CuCd(SeO3)2 (P21/c): theory against experiment

### Volume
| source | value | notes |
|---|---|---|
| DFT (PBEsol) | 14.15 Å³/atom | calculated |
| HSEsol | 13.93 Å³/atom | calculated |
| r2SCANh | 14.21 Å³/atom | calculated |
| DFT (PBE) | 16.15 Å³/atom | calculated |
| PBE0 | 14.84 Å³/atom | calculated |
| rev-vdW-DF2 | 14.31 Å³/atom | calculated |
| AM05 | 15.45 Å³/atom | calculated |
| r2SCAN+D3 | 13.95 Å³/atom | calculated |
| vdW-DF3-opt2 | 14.15 Å³/atom | calculated |
| SCAN | 14.18 Å³/atom | calculated |
| vdW-DF2 | 15.7 Å³/atom | calculated |
| hybrid DFT (HSE06) | 14.95 Å³/atom | calculated |
| DFT (r2SCAN) | 14.3 Å³/atom | calculated |
| DFT (LDA) | 13.28 Å³/atom | calculated |
| lab | 14.13 Å³/atom | 293 K, diffraction |